Volume: calculated and measured

BaCoS2 (P4/nmm). Calculations give 21.82 Å³/atom with PET-OMat-S (machine-learned potential) and 20.2 Å³/atom with PBEsol. Experiment gives 23.32 Å³/atom (diffraction).

NaBaGaS3 (Pnma). Calculations give 25.39 Å³/atom with HSE06 and 25.21 Å³/atom with r2SCAN. In the lab it is 24.86 Å³/atom (296 K, diffraction).

Na3BiO4 (P2/c). Calculations give 13.66 Å³/atom with PBE, 13.14 Å³/atom with PBEsol and 13.03 Å³/atom with HSE06. Measurements give 13.08 Å³/atom (diffraction).

C6H5Cl2NaO4S (P21/c). Calculations give 12.38 Å³/atom with r2SCAN+rVV10. Experiment gives 12.75 Å³/atom (100 K, diffraction).

YVO2(SeO3)2 (Aem2). Calculations give 12.5 Å³/atom with HSE06+D3, 13.55 Å³/atom with PBE+U and 12.88 Å³/atom with r2SCAN. Experiment gives 12.89 Å³/atom (298 K, diffraction).

NpBr3 (P63/m). Calculations give 30.4 Å³/atom with r2SCAN, 30.49 Å³/atom with HSE06 and 28.57 Å³/atom with PBEsol. Measurements give 29.73 Å³/atom (diffraction).

C20H8Br2O2 (P21/c). Calculations give 11.02 Å³/atom with r2SCAN+rVV10. Experiment gives 11.60 Å³/atom (300 K, diffraction).

RbCuO2 (Cmcm). Calculations give 20.47 Å³/atom with PBE, 19.66 Å³/atom with HSE06 and 19.43 Å³/atom with r2SCAN. In the lab it is 19.50 Å³/atom (diffraction).

Co4Nb2O9 (P-3c1). Calculations give 10.87 Å³/atom with PBE0, 9.32 Å³/atom with LDA and 10.81 Å³/atom with PBE. Experiment gives 10.96 Å³/atom (diffraction) and 10.93 Å³/atom (297 K, diffraction).

La2O(CN2)2 (C2/c). Calculations give 13.87 Å³/atom with HSE06, 13.91 Å³/atom with r2SCAN and 14.11 Å³/atom with PBE. In the lab it is 13.86 Å³/atom (diffraction).

C7H7NS4W (P-1). Calculations give 12.78 Å³/atom with r2SCAN+rVV10. Measurements give 13.30 Å³/atom (296 K, diffraction).

CsNd2Ag3Te5 (Cmcm). Calculations give 31.89 Å³/atom with r2SCAN+rVV10. In the lab it is 31.85 Å³/atom (293 K, diffraction).